Simulation summary

Compound, Symmetry, Case, Functional, Remark, Result, experiment
BiSbSeTe₂, C2/m, -, r2SCAN+D3(BJ), -, effective mass of electrons 0.10 m_0, -
zirconium(IV) silicate, Ima2, at a pressure of 3 GPa, r2SCAN meta-GGA, doubtful, orientationally averaged effective hole mass (harmonic average) 2.569 m_0, -
gallium bismide, Pm3̄m, -, r2SCAN+SOC, -, enthalpy of formation 0.26 eV atom⁻¹, -
Ti3NbN4, P4/mmm, -1.2% uniaxial strain along [110], DFT (PBE), -, lattice parameter a 3.026 Å; lattice parameter c 8.610 Å; crystallographic density D_x 6.163 g cm⁻³; average nearest-neighbor distance ⟨d_NN⟩ 2.113 Å; shortest N nearest-neighbour distance 2.109 Å; maximum distance from N to its first-shell neighbors 2.196 Å, -
aluminium nitride, P6₃/mmc, -, MACE-MPA-0 (machine-learned potential), -, energy relative to wurtzite 275.4 meV per atom, -
lanthanum gallium oxide, Pm3̄m, -, DFT (PBEsol), -, ν_VRH 0.264; polycrystalline P-wave velocity 6.798 km s⁻¹; polycrystalline transverse sound velocity 3.849 km s⁻¹; Debye temperature Θ_D from the average sound velocity 563.6 K, -
tungsten(IV) sulfide, -, ultrathin sheet, GFN1-xTB (tight binding), -, in-plane ⟨Y_2D⟩ 112.7 N/m, -
zinc-blende gallium monophosphide, -, -, DFT (PBE), -, B_0 75 GPa, bulk modulus 91.43 GPa
CaZnBiF, P4/nmm, -, r2SCAN meta-GGA, -, orientationally averaged effective hole mass (harmonic average) 0.320 m_0, -
Ta3VSe10, Amm2, at 1 GPa, PET-OMat-S+D3(BJ) (machine-learned potential), -, cell volume per atom 30.2 Å³ per atom, -
CaAu₂Si₂, I4/mmm, -, MS2, doubtful: it includes the strain energy of another functional's geometry, enthalpy of formation -0.40 eV atom⁻¹, -
SnSi₂O₆, C222, -, DFT (PBE), -, cell volume per atom 16.6 Å³ per atom, -
pyrochlore Lu₂Zr₂O₇, -, -, SevenNet-0 (machine-learned potential), -, cell volume per atom 13.0 Å³ per atom, -
W₂IrNi, Pmmm, -, r2SCAN meta-GGA, -, electronic DOS in a window of about ±0.2 eV centered on the Fermi energy 0.650 states/eV per atom; Fermi-surface average of v_F 4.069 10⁵ m/s, -
Li₂BiSbTe₄, Pmma, -, DFT (PBE), -, crystallographic density D_x 5.990 g cm⁻³; average nearest-neighbor distance ⟨d_NN⟩ 3.022 Å; lattice parameter a 6.234 Å; b 6.081 Å; lattice parameter c 12.51 Å; mean distance d_avg of the 6 nearest atoms from the Te site 3.096 Å, -
RuCoPdNi, Pmmm, -, revPBE, -, electronic DOS in a window of about ±0.2 eV centered on the Fermi energy 1.239 states/eV per atom; spin polarisation near the Fermi level -18.32 %; largest atomic spin magnetic moment 1.869 μB, -
beta-plumbous oxide, -, -, rev-vdW-DF2, -, lattice parameter a 5.941 Å; b 5.527 Å; lattice parameter c 4.786 Å; crystallographic density D_x 9.434 g cm⁻³; average nearest-neighbor distance ⟨d_NN⟩ 2.258 Å, "a = 5.876 Å (diffraction, on the paper's own axes), density 9.71 g/cm³ (orthorhombic)"
TiMo, Cmme, -, EAM (force field), -, cell volume per atom 16.5 Å³ per atom, -
WMoSe₂Te₂, P6̄m2, "(0001) biaxial strain, ε = +1.5%", revPBE, -, calculated band gap E_g 0.22 eV, -
AgCu5Sn2, Pm, -1.5% uniaxial strain along [100], DFT-LDA, -, cell volume per atom 14.1 Å³ per atom, -
PbGeSiN₄, Pm, -, DFT (PBE), -, crystallographic density D_x 6.310 g cm⁻³; average nearest-neighbor distance ⟨d_NN⟩ 1.838 Å; lattice parameter a 8.170 Å; b 3.179 Å; lattice parameter c 8.234 Å; angle between the a and c axes of the conventional cell 116.4 deg, -
zinc-blende cadmium monoxide, -, "(001) biaxial strain, ε = -1.5%", DFT-LDA, -, cell volume per atom 15.8 Å³ per atom, unstrained CdO (Fm-3m): volume 12.94 Å³/atom (diffraction)
LiAg₂, P3̄m1, -, DFT (PBE), -, cell volume per atom 17.0 Å³ per atom, -
SnGeO₄, Cmmm, [001] axis strained uniaxially by +3%, DFT (PBE), -, lowest zone-centre optic mode frequency (negative when imaginary) 67.53 cm⁻¹, -
Eu₂AgCuSb₂, P6̄m2, -, MACE-MPA-0 (machine-learned potential), -, VRH shear modulus G 26.31 GPa; modulus of elasticity (Hill average) 67.49 GPa; single-crystal elastic constant C11 107.3 GPa; single-crystal elastic constant C12 50.25 GPa; single-crystal elastic constant C13 34.98 GPa; single-crystal elastic constant C33 51.99 GPa, -
magnesium monosulfide, P6₃mc, -, SevenNet-l3i5 (machine-learned potential), -, cell volume per atom 23.1 Å³ per atom, MgS (Fm-3m): volume 17.61 Å³/atom (diffraction)
LuNi₂Si₂, I4/mmm, "(001) plane strained biaxially by -3%, remaining dimensions unchanged", r2SCAN meta-GGA, -, lowest zone-centre optic mode frequency (negative when imaginary) 162.3 cm⁻¹, -
germanous oxide, -, ultrathin sheet, DFT (PBE), doubtful, orientationally averaged effective hole mass (harmonic average) 1.893 m_0, -
wurtzite aluminium arsenide, -, -, TPSS, -, cell volume per atom 23.2 Å³ per atom, AlAs (F-43m): volume 22.67 Å³/atom (diffraction)
TaInS₂, P6̄m2, -, DFT (PBE), -, electronic DOS in a window of about ±0.2 eV centered on the Fermi energy 0.365 states/eV per atom; Fermi-surface average of v_F 5.132 10⁵ m/s; isotropically averaged Drude plasma energy 3.716 eV; basal-plane Drude plasma energy ħω_p 4.055 eV; free-carrier plasma energy in the c direction 2.925 eV; orientationally averaged ρλ figure of merit 21.48 10⁻¹⁶ Ω m², -
NiCuAl₂, Imm2, -, PET-OMat-S (machine-learned potential), -, cell volume per atom 13.0 Å³ per atom, -
Hf₂Pt₂S₇Se, Cm, -, DFT (PBE), -, mean distance d_avg of the 6 nearest atoms from the Hf site 2.580 Å, -